Calculated properties

Compound & Space group & Case & Method & Remark & Calculated VBM–CBM gap [eV] & measured \\
\hline
Cr3Se4 & R-3 & at the lattice parameters of Mo3Se4 & PBEsol+DMFT & - & 0.00 & - \\
vacancy-ordered double perovskite cesium hexachloroplatinate(IV) & - & uniaxial [110] strain of +0.8% & DSH & - & 5.13 & unstrained Cs2PtCl6 (Fm-3m): optical gap 2.16 eV (powder) \\
CoNb5W4 & P4/mmm & (100) plane strained biaxially by -3% & HSE06 hybrid DFT & not the ground state; doubtful & 0.00 & - \\
ZnSnAsP & I212121 & +1.2% uniaxial strain along [100] & M06-SX & - & 1.26 & - \\
cadmium(II) telluride (CdTe) & P42/mnm & sheared by +1.12% between the [001] and [110] axes & DD-RSH-CAM & - & 1.69 & unstrained CdTe (β, F-43m): band gap 1.44 eV (300 K) \\
Sc4AuAg2Cd & R-3m & +3% uniaxial strain along [0001], other dimensions held & HSE06 hybrid DFT & - & 0.00 & - \\
TiBi2FeO6 & R-3 & - & LAK & - & 0.53 & - \\
InNbO8P2 & C2/m & 3 GPa & DFT-LDA & - & 1.77 & - \\
Sr3Bi2 & R-3c & - & DFT-LDA & - & 0.46 & - \\
LaIrCoO6 & P312 & - & HSE06 hybrid DFT & doubtful & 1.04 & - \\
ordered BiInTe1.5S1.5 & Pm & - & DFT-LDA & - & 0.41 & - \\
Co5Lu & P6/mmm & - & DFT (PBEsol) & - & 0.00 & - \\
CuSiTi & P63/mmc & - & HSE06 hybrid DFT & - & 0.00 & - \\
CBrN & Pmmn & - & DFT-LDA & doubtful: it relaxed to a cell whose proportions differ from the given one's by over 8% & 4.86 & - \\
AgScSe2 & P-3m1 & (10-10) plane strained biaxially by +0.75% & HSE12 & - & 1.85 & - \\
Cd3OSn & Pm-3m & at the lattice parameters of Ca3SnO & r2SCAN meta-GGA & - & 0.00 & - \\